Simulation summary

Q: What does SevenNet-0 (machine-learned potential) give for Al1 Eu1 P2 Zn1 (P21/m)?
A: The atomic volume is 20.3 Å³/atom.

In the lab, F4 La1 Rb1 (Pnma) shows a volume of 16.84 Å³/atom (295 K, diffraction).
Q: What does LDA give for F4 La1 Rb1 (R-3m)?
A: The atomic volume is 17.7 Å³/atom.

Experiment gives unstrained Na2 O12 Sr1 V4 (P4/nbm) a volume of 14.77 Å³/atom (diffraction).
Task: estimate the GGA-PBEsol result for Na2 O12 Sr1 V4 (P4/nbm) (+1.5% strain applied along the [110] axis).
Answer: atomic volume 14.7 Å³/atom

Q: What does PBE+D3(BJ) give for Ga1 Sb1 Se2 Te1 (R3m)?
A: The atomic volume is 25.2 Å³/atom.

Experiment gives Al2 Mg1 O4 (Fd-3m) a volume of 9.87 Å³/atom (diffraction).
Q: What does rigid-ion Morse (force field) give for Al2 Mg1 O4 (R3m)?
A: The atomic volume is 9.3 Å³/atom.

Q: What does rVV10 give for Bi1 Ge1 S7 Sb3 (P3m1)?
A: The atomic volume is 24.8 Å³/atom.

Q: What does GFN1-xTB (tight binding) give for ordered W0.75Mo0.25SSe (Pmm2) (P = 2 GPa)?
A: The atomic volume is 17.4 Å³/atom.

Task: estimate the rigid-ion Morse (force field) result for ordered Zr0.8Ti0.2O2 (R-3m).
Answer: atomic volume 10.8 Å³/atom

Q: What does GGA-PBE give for CoAg (Pm-3m)?
A: The atomic volume is 14.4 Å³/atom.

Q: What does PET-OMat-S (machine-learned potential) give for C3 Ge3 Si5 Zr1 (P3m1)?
A: The atomic volume is 16.6 Å³/atom.

Q: What does PET-OMat-S (machine-learned potential) give for La1 Pt1 (Cmcm)?
A: The atomic volume is 25.5 Å³/atom.

Q: What does PET-OMAD-S (machine-learned potential) give for Nb1 O6 Pb2 Ti1 (P4/mmm) (P = 2.5 GPa)?
A: The atomic volume is 12.5 Å³/atom.

Task: estimate the GGA-PBEsol result for Cu2 Hg1 Se4 Si1 (I-4) (P = 2 GPa).
Answer: atomic volume 21.5 Å³/atom

Task: estimate the GFN1-xTB (tight binding) result for ordered Bi2Te1.5S0.5Se (Pm) (-2% strain applied along the [001] axis).
Answer: atomic volume 27.1 Å³/atom

Q: What does PET-MAD-S 1.6 (machine-learned potential) give for ordered PbS0.5Se0.5 (R-3m) ((0001) plane strained biaxially by +0.75%)?
A: The atomic volume is 28.3 Å³/atom.

Q: What does revPBE give for Cu1 Sb1 Sr1 (P63/mmc) (+2% strain applied along the [0001] axis)?
A: The atomic volume is 27.9 Å³/atom.

When unstrained TiGa3 (I4/mmm) is measured, the volume is 15.67 Å³/atom (diffraction).
Q: What does PET-OMat-S (machine-learned potential) give for D022-TiGa3 (-3% strain applied along the [110] axis)?
A: The atomic volume is 15.6 Å³/atom.

Q: What does r2SCAN+rVV10 give for Al1 As1 B2 N2 (Cm)?
A: The atomic volume is 14.1 Å³/atom.

Task: estimate the GGA-PBEsol result for Nb1 O6 Ru1 Sr2 (C2/m) ((001) plane strained biaxially by -0.8%).
Answer: atomic volume 12.3 Å³/atom

Q: What does PET-OMAD-S (machine-learned potential) give for K1 O6 Sc1 Zr2 (Pmm2)?
A: The atomic volume is 14.1 Å³/atom.

Q: What does rigid-ion Morse (force field) give for ordered Sn0.75Si0.25O2 (P2/m)?
A: The atomic volume is 11.0 Å³/atom.

Q: What does r²SCAN give for Ge2 Nb1 Si2 W1 (Amm2)?
A: The atomic volume is 14.8 Å³/atom.

In experiments on BaCl2 (Fm-3m), the volume is 32.95 Å³/atom (diffraction).
Q: What does PET-OMAD-S (machine-learned potential) give for BaCl2 (P-62m)?
A: The atomic volume is 28.2 Å³/atom.

Q: What does r2SCAN+D3(BJ) give for Cu1 Mg1 (Pm-3m)?
A: The atomic volume is 14.8 Å³/atom.